compound & symmetry & case & method & mean atomic volume [Å3/atom] & lab value \\
\hline
L12 NiPt$_3$ & Pm-3m & biaxial ε$_∥$ = -1.2%, (110) plane & MACE-MPA-0 (machine-learned potential) & 14 & - \\
SiO$_2$ & P6$_3$22 & - & non-SCC DFTB (tight binding) & 15 & SiO2 (P3121): volume 12.62 Å³/atom (diffraction) \\
Na$_2$CuNbO$_4$ & P-6m2 & under 1.5 GPa & MACE-MPA-0 (machine-learned potential) & 13 & - \\
LuYNi$_4$Si$_4$ & C2/m & biaxial ε$_∥$ = -1.5%, (001) plane & SevenNet-l3i5 (machine-learned potential) & 15 & - \\
ZrPtS2Se2 & C2/m & - & PBE+D3(BJ) & 21 & - \\
bcc Pd & - & - & DFT (PBE) & 15 & Pd (Fm-3m): volume 14.75 Å³/atom (diffraction) \\
PbZrO$_3$ & Amm2 & biaxial ε$_∥$ = -1%, (010) plane & DFT (PBEsol) & 14 & unstrained PbZrO3 (Amm2): volume 14.36 Å³/atom (diffraction) \\
WRe$_2$ & Fmmm & - & DFT (r2SCAN) & 15 & - \\
TaWRu$_6$ & P4/mmm & - & DFT (PBEsol) & 14 & - \\
LaYPt4Si4 & Cmmm & -1% uniaxial strain along [100] & DFT (r2SCAN) & 18 & - \\
Hf4AlN3 & P63/mmc & - & DFT (PBEsol) & 13 & - \\
ordered Pd$_2$Ge$_{0.5}$Si$_{0.5}$ & P-6m2 & - & DFT (PBEsol) & 14 & - \\